DFT results

Within HSE06+D3, weissbergite (thallium antimony sulfide) (#2) is found to have a volume of 25.4 Å³/atom. Measurements on it find a volume of 26.66 Å³/atom (diffraction).